DFT results

Calculations on Cr2 Ge4 Mg1 O12 in C2 with r2SCAN+U yield a J_s of 0.31 T.
With DFT-r2SCAN, we obtain for Ca1 Mg4 Y5 in P4/mmm a J_s of 0.005 T and a spin polarisation P(E_F) of 1 %.
With DFT-r2SCAN, we obtain for F6 Nb1 Pb1 in C2/m a J_s of 0.074 T.
With DFT-r2SCAN, we obtain for Ca10 F1 Ge6 in I-42m a J_s of 0.019 T and a spin polarisation P(E_F) of -39 %.
Calculations on SrSc(PO4)2 in C2/m with DFT-r2SCAN yield a J_s of 0.070 T.
Calculations on Ge1 Mn1 Ta1 in P-62m with DFT-r2SCAN yield a J_s of 0.21 T and a spin polarisation P(E_F) of -22 %.
With r2SCAN+rVV10, we obtain for Cs2 Np1 Se4 in I4/mmm a J_s of 0.045 T and a spin polarisation P(E_F) of 100 %.
Calculations on Cu1 Fe1 Ga1 Ir1 in F-43m with DFT-r2SCAN yield a J_s of 0.70 T and a spin polarisation P(E_F) of -29 %.
With r2SCAN+U, we obtain for Ce1 I6 Li2 Na1 in R3 a J_s of 0.032 T.
Calculations on C₂₄H₂₄MnN₆O₁₀ in P-1 with r2SCAN+rVV10 yield a J_s of 0.097 T.
Calculations on Cr1 Np3 Rb3 Se8 in R-3m with r2SCAN+rVV10 yield a J_s of 0.34 T and a spin polarisation P(E_F) of 100 %.
Calculations on francisite-type BiCu₃O₂(SeO₃)₂Br with r2SCAN+rVV10 yield a J_s of 0.16 T.
Calculations on Ce1 Np3 Rb3 S8 in R-3m with r2SCAN+rVV10 yield a J_s of 0.31 T and a spin polarisation P(E_F) of 100 %.
With DFT-r2SCAN, we obtain for Al2 Mg1 Sr6 in Immm a J_s of 0.025 T and a spin polarisation P(E_F) of -35 %.
With DFT-r2SCAN, we obtain for V6Ge5 in Ibam a J_s of 0.072 T and a spin polarisation P(E_F) of 14 %.
When FeCuSb (P4/nmm) is measured, the saturation moment per atom is 0.5667 μB (polycrystal, 2 K, SQUID magnetometry). With DFT-r2SCAN, we obtain for FeCuSb in R3m a J_s of 0.65 T and a spin polarisation P(E_F) of -26 %.